First-principles data

KIO₃ in #173 by r2SCAN meta-GGA => calculated direct gap E_g,dir 4.952 eV [lab value: KIO3 (P1): optical gap = 4.02 eV (single crystal, 298 K, optical absorption edge)]
Cd₂SSe in #115 by B3LYP => calculated direct gap E_g,dir 1.904 eV
Li₃NbO₄ in #139, P = 4.5 GPa by HSE06 hybrid DFT => calculated direct gap E_g,dir 2.698 eV
GaO in #71, P = 4 GPa by evGW0@r²SCAN => calculated direct gap E_g,dir 4.108 eV
Sr₂ScO₃Cl in #129 by M06 => calculated direct gap E_g,dir 6.452 eV
HfSnPt2Se8 in P2/m, +2.4% uniaxial strain along [100], other dimensions held by N12-SX => calculated direct gap E_g,dir 1.426 eV
CaMg₅Bi₄ in #164 by MS1 (remark: doubtful: the gap is so narrow that the bands may be crossed or inverted) => calculated direct gap E_g,dir 0.123 eV
Cs₂CaH₂F₂ in #139, P = 1 GPa by PBE0+SOC => calculated direct gap E_g,dir 5.293 eV
LiTlS₂ in #115 by r²SCAN+D3(BJ) => calculated direct gap E_g,dir 1.220 eV
Ga₃AlP₃As in #25 by DD-RSH-CAM => calculated direct gap E_g,dir 2.273 eV
In₅PAs₂Sb₂ in #44 by HSE06 hybrid DFT => calculated direct gap E_g,dir 0.312 eV
Bi₂ZrO₅ in #36 by HSE06 hybrid DFT => calculated direct gap E_g,dir 3.870 eV
BN in #187, -1.5% strain applied along the [1-100] axis by r²SCANh => calculated direct gap E_g,dir 5.878 eV [lab value: BN (hexagonal (h-BN), P63/mmc): smallest direct gap = 6.45 eV (film, doped, 300 K, photocurrent excitation spectroscopy)]
KNaMg₂Ge₄O₁₀F₂ in #12 by r2SCAN meta-GGA => calculated direct gap E_g,dir 4.196 eV
HgBeZnTe3 in P3m1 by rSCAN => calculated direct gap E_g,dir 1.059 eV
LiZrRhSn in #216, -2.25% isotropic strain within the (001) plane by DFT-LDA => calculated direct gap E_g,dir 1.597 eV
NaAgO₂ in #12 by DD-RSH-CAM => calculated direct gap E_g,dir 3.889 eV
LiBiTe₂ in #166 by B1WC => calculated direct gap E_g,dir 1.752 eV
Na₂YScS₄ in #164 by evGW@r²SCAN => calculated direct gap E_g,dir 4.937 eV
YLu₃S₈ in #1 by PBE0 => calculated direct gap E_g,dir 3.753 eV
ZnGa₂GeN₄ in #25 by WC => calculated direct gap E_g,dir 0.477 eV [lab value: ZnGa2GeN4 (alloy, P63mc): band gap = 3.02 eV]
InAlBAs₃ in #31, in the InAlBP₃ lattice by HSE03 => calculated direct gap E_g,dir 0.587 eV
KNaMg₂Si₄O₁₀F₂ in #12, -1.5% strain applied along the [100] axis by HSEsol => calculated direct gap E_g,dir 7.185 eV
scheelite-type ScVO₄, +2% isotropic strain within the (110) plane by HSE06 hybrid DFT => calculated direct gap E_g,dir 3.776 eV [lab value: unstrained ScVO4 (I41/amd): optical gap = 3.49 eV (77 K, lowest band of the luminescence excitation spectrum)]
ZrRhBi in #216, -1% isotropic strain within the (001) plane by RS-DDH => calculated direct gap E_g,dir 1.518 eV
SrHN in Pnma by evGW0@r²SCAN => calculated direct gap E_g,dir 3.731 eV
CdHg₃ZnS₅ in #160 by SCAN+rVV10 => calculated direct gap E_g,dir 0.175 eV
BaSrScNbO6 in Cm, +1% biaxial strain in the (001) plane, other dimensions held by rVV10 => calculated direct gap E_g,dir 2.862 eV
NaLi2Sb in Fm-3m by HSE06 hybrid DFT => calculated direct gap E_g,dir 2.416 eV
Ca2SnS3 in P-3m1 by MS2 => calculated direct gap E_g,dir 1.866 eV
B4 MgSe by HSE06 hybrid DFT => calculated direct gap E_g,dir 3.667 eV [lab value: MgSe (zinc blende, F-43m): band gap = 4.05 eV (300 K)]
BeZn₃Se₂Te₂ in #25, P = 4.5 GPa by DFT (PBEsol) => calculated direct gap E_g,dir 1.544 eV